DFT results

| Formula | Space group | Case | Functional | Remark | Result | experiment |
|---|---|---|---|---|---|---|
| BeZn2SSe2 | P3m1 | (11-20) surface, 3.8 Å film | PBEsol+D3(BJ) | doubtful: it includes the strain energy of another functional's geometry | surface energy 0.51 J/m² | - |
| Sn2ZrGeSi4O16 | Fmmm | - | PBEsol | - | density 5.400 g/cm³; mean distance to the nearest neighbour 1.857 Å; lattice constant a 5.840 Å; lattice constant b 12.63 Å; lattice constant c 12.83 Å; mean distance from Ge to its 6 nearest neighbours 1.893 Å | - |
| HfGe2TiO8 | I-4, tetragonal | - | r2SCAN | - | density 6.987 g/cm³; mean distance to the nearest neighbour 1.820 Å; lattice constant a 4.776 Å; lattice constant c 10.41 Å; mean distance from Ge to its 4 nearest neighbours 1.773 Å | - |
| ordered Cd0.2Zn0.8O | Cm, monoclinic | - | SevenNet-0 (machine-learned potential) | - | energy of formation -1.37 eV per atom | - |
| cesium strontium chloride | P1, triclinic | - | PET-OMat-S+D3(BJ) (machine-learned potential) | - | energy of formation -2.58 eV per atom | - |
| titanium monosulphide | - | (11-20) slab, about 8 Å thick, with Se for the outermost S | PBE | - | mean distance to the nearest neighbour 2.463 Å; height between the outermost atoms 7.215 Å; distance from a replaced site to the nearest atom of the rest of the film 2.552 Å | - |
| Ti2BC | P21/m, monoclinic | (100) slab, 4.4 Å film | r²SCAN+rVV10 | - | surface energy 2.04 J/m² | - |
| Co4Fe4V3MnSi4 | P-43m, cubic | - | PBE | - | computed band gap 0.00 eV | - |
| ReMo3Te8 | Pmm2, orthorhombic | - | r²SCAN+rVV10 | - | lattice constant a 3.498 Å; lattice constant b 14.27 Å; lattice constant c 6.154 Å | - |
| MnRh2Ti | Fm-3m | neutral Mn-on-Rh antisite, 32-atom cell, from the pure elements | PET-OMat-S (machine-learned potential) | - | defect formation energy 1.05 eV | - |
| Ca2AgZn | Amm2 | - | PBEsol | - | bulk modulus 37 GPa | - |
| Ga5InAs6 | Cm, monoclinic | (010) slab, 6.1 Å film | PBEsol | - | mean distance to the nearest neighbour 2.472 Å; distance between the film's outermost nuclei 4.800 Å; shortest distance between two atoms 2.448 Å | - |
| ordered Ge0.75Si0.25O2 | R-3, rhombohedral | Sb atom occupying a Ge lattice site, 1 in 6 | HSE06+D3(BJ) | doubtful: the moment doesn't fit the electron count, so bands are partly filled on this k-mesh | computed widest gap near the Fermi level 1.836 eV; computed gap between filled and empty levels 0.000 eV; net spin moment of the cell 0.750 μB; largest spin moment on one atom 0.268 μB | - |
| NbHfS4 | P-3m1, trigonal | Sb atom occupying a Nb lattice site, 1 in 4 | r²SCAN+rVV10 | - | density of states within about 0.4 eV of the Fermi level 0.232 states/eV per atom | - |
| Ga4TeSeS2 | - | two-dimensional crystal | r2SCAN | - | mean electron mass 0.21 electron masses | - |
| ordered Si0.5Ge0.5 | P-3m1, trigonal | (11-20) slab, 7.9 Å film, hydrogen-capped | PET-OMAD-S (machine-learned potential) | - | surface energy relative to the bulk and H2 molecules 0.216 J/m² | - |
| VZrS2Se2 | Pm, monoclinic | - | vdW-DF2 | - | net moment 0.18 μB per atom | - |
| PtRu2 | C2/m, monoclinic | - | PBEsol | - | density of states within about 0.2 eV of the Fermi level 0.937 states/eV per atom | - |
| InGa3O6 | R3 | - | PBEsol | - | density 6.686 g/cm³; mean distance to the nearest neighbour 1.956 Å; lattice constant a 5.136 Å; lattice constant c 13.70 Å; mean distance from Ga to its 6 nearest neighbours 2.017 Å; mean distance from In to its 6 nearest neighbours 2.178 Å | - |
| α-lead difluoride | - | (010) slab, 5.8 Å film | PBEsol | - | surface energy 0.36 J/m² | - |
| Co2CaAs2 | I4/mmm, tetragonal | - | PBEsol | - | density of states within about 0.4 eV of the Fermi level 0.650 states/eV per atom; spin polarisation near the Fermi level 10.44 %; largest spin moment on one atom 0.598 μB | ordered moment = 0.37 μB (for Co, 10 K, saturation magnetisation) |
| ordered TlCl0.5I0.5 | Amm2, orthorhombic | two-dimensional crystal, 3 layers | PBEsol | doubtful | electron affinity 3.53 eV | - |
| C14 Laves phase Re2Zr | - | - | LDA | - | density of states within about 0.4 eV of the Fermi level 0.963 states/eV per atom | - |
| NiPtZr2 | P21/m, monoclinic | (010) slab, 4.2 Å film | PBE | - | surface energy 1.71 J/m² | - |